First-principles data

MoRu2IrO8 (Pm) was studied in PBEsol (remark: doubtful: the cell isn't fully relaxed), where its cell volume per atom equals 10.6 A^3/atom.
A (010)-oriented surface of monoclinic ordered Hf$_{0.5}$Zr$_{0.5}$O$_{2}$ (Pc) (10.1 Å thin film) was studied in PBEsol, where its IP equals 7.09 eV.
Within Stillinger-Weber (force field), rhombohedral CdZn$_{4}$S$_{4}$Se (R3m) is found to have a bulk modulus K of 81 GPa.
Within LDA, a (0001) film of Ni2In3 (about 10 Å thick, with Ga for the outermost In) is found to have a mean density of states in a window of roughly ±0.2 eV centred on E$_{F}$ of 0.434 states/eV per atom.
Within PBE, a (100)-oriented surface of tetragonal Sr$_{2}$TiSnO$_{6}$ (I4/m) (8.4 Å thin film) is found to have a calculated bandgap energy of 2.38 eV.
A (110)-oriented surface of orthorhombic tridymite (SiO$_{2}$) (C222$_{1}$) (4.4 Å thin film) was studied in HSE06@PBE, where its calculated E$_{g}$^dir equals 7.402 eV. Experimentally, bulk SiO2 (P42/mnm) has an optical gap of 8.75 eV (single crystal, 290 K, optical absorption threshold).
Within MACE-MPA-0 (machine-learned potential), trigonal TiGeCSi (P3m1) (remark: doubtful: it relaxed to a cell whose proportions differ from the given one's by over 8%; without LO-TO splitting) is found to have a top zone-centre optical mode of 735 cm⁻¹.
monoclinic BaZrAl$_{4}$Si$_{4}$ (P2/m) was studied in vdW-DF-C09, where its calculated bandgap energy equals 0.00 eV.
Within PBE, monoclinic PdPtTe$_{4}$ (C2/m) is found to have a density of 8.811 g cm⁻³, a mean nearest-neighbour (NN) spacing of 2.723 Å, a lattice parameter a of 12.71 Å, a unit-cell parameter b of 4.092 Å, a cell length c of 7.094 Å and a conventional unit-cell parameter β of 123.9 °.
Within PW91, a (110)-oriented surface of body-centered cubic W (11.2 Å thin film) is found to have a mean density of states in a window of roughly ±0.2 eV centred on E$_{F}$ of 0.696 states/eV per atom.
Within PBE, cubic MgZr$_{3}$ (Pm$\bar{3}$m) (remark: doubtful) is found to have an average Fermi velocity of 2.263 10⁵ m/s.
Within HSE06, a (110)-oriented surface of orthorhombic ordered HgSe$_{0.5}$Te$_{0.5}$ (Pmc2$_{1}$) (7.7 Å thin film) is found to have a calculated bandgap energy of 1.28 eV.
A (110)-oriented surface of CuAu-type NiPt (9.5 Å thin film) was studied in WC, where its vacuum work function equals 5.29 eV.
The point defect C$_{\mathrm{N}}$ (site 4 of 8) in monoclinic ordered Ge$_{1.5}$Si$_{1.5}$N$_{4}$ (Pm) (1 out of 16) was studied in mBJ, where its M$_{tot}$ per cell equals 1 μ_B and its max. atomic spin moment m$_{s}$ equals 0.436 μ_B.
Within r2SCANh+D4, trigonal In$_{3}$Ga$_{9}$Te$_{2}$SeS$_{9}$ (P31m) is found to have a calculated bandgap energy of 1.84 eV.
The point defect Li$_{\mathrm{i}}^{0}$ in beta-Sn$_{3}$N$_{4}$ (28-atom simulation cell) was studied in PBE, where its maximum change in position of a host atom equals 0.586 Å.
Within PBE+D3, cubic ordered Al$_{0.75}$In$_{0.25}$N (Pm$\bar{3}$m) is found to have an ω$_{max}$(Γ) of the simulation cell of 750.7 cm⁻¹ and a ΔH$_{mix}$ relative to AlN (Fm$\bar{3}$m) and InN (Fm$\bar{3}$m) of 293.1 meV/atom.
A (11$\bar{2}$0)-oriented surface of trigonal AuInTe$_{2}$ (P3m1) (4.6 Å thin film) was studied in PBE, where its IP equals 5.37 eV.
orthorhombic NiPt$_{3}$Pd$_{2}$Au$_{2}$ (Fmm2) was studied in revPBE (remark: doubtful: the average over energy may be far from the value at the Fermi level itself, and can even change the other way), where its mean density of states in a window of roughly ±0.4 eV centred on E$_{F}$ equals 1.221 states/eV per atom and its spin polarization P close to the Fermi level equals -32.57 %.
Within rVV10, orthorhombic MnFePBr (Pmm2) (remark: without LO-TO splitting) is found to have a top zone-centre optical mode of 367 cm⁻¹.
Within PBE, a (100)-oriented surface of orthorhombic CdZn$_{4}$SSe$_{4}$ (Imm2) (4.1 Å thin film) is found to have a calculated bandgap energy of 2.32 eV.
Within HSE06, tetragonal KZnBi (P4/nmm) is found to have a calculated energy gap between occupied and unoccupied states of 0.000 eV.
A (110)-oriented surface of zircon-type HfSiO$_{4}$ (9.3 Å thin film) was studied in LDA, where its calculated E$_{g}$^dir equals 4.351 eV.
monoclinic Ti$_{2}$GeO$_{6}$ (C2) was studied in r2SCAN (remark: doubtful: the cell and its end members may not have kept one structure), where its ΔH$_{mix}$ relative to TiO$_{2}$ (P3221) and GeO$_{2}$ (P3221) equals -1.246 meV/atom.
Within LDA, an ultrathin sheet of CdCl2-type NiI$_{2}$ (R$\bar{3}$m) (1L) (remark: not the ground state) is found to have a max. atomic spin moment m$_{s}$ of 1.167 μ_B.
Within HSEsol, a sheet of PbSiCS (R3m) (2 layers) is found to have a calculated E$_{g}$^dir of 0.774 eV.
Within PBE, a (100)-oriented surface of tetragonal PrSbTe (P4/nmm) (4.4 Å thin film) is found to have a mean nearest-neighbour (NN) spacing of 3.034 Å, a height difference between the highest and lowest nuclei in the film of 3.741 Å and a closest atom–atom distance of 2.945 Å.
Within HSE06@PBE, the (11-20) surface of La2O2Se (P-3m1) (6.1 Å film) is found to have a calculated E$_{g}$^dir of 3.170 eV.
Within EAM (force field), rhombohedral Co$_{6}$Cu (R$\bar{3}$m) is found to have a cell volume per atom of 11.3 A^3/atom.
The (100) surface of Au3In (Pmmn) (9.4 Å film) was studied in LDA, where its mean nearest-neighbour (NN) spacing equals 2.883 Å, its height difference between the highest and lowest nuclei in the film equals 7.424 Å and its closest atom–atom distance equals 2.864 Å.
Within PBEsol, AlB2-type NbB$_{2}$ (biaxially strained by +1.2% in the (0001) plane) is found to have a lattice parameter a of 3.133 Å and a cell length c of 3.257 Å. In the lab, unstrained NbB2 (AlB2 type, P6/mmm) shows a = 3.086, c = 3.306 Å (X-ray diffraction).
rhombohedral GaAlAsSb (R3m) was studied in AM05 (remark: doubtful: it includes the strain energy of another functional's geometry), where its formation enthalpy equals -0.20 eV/atom.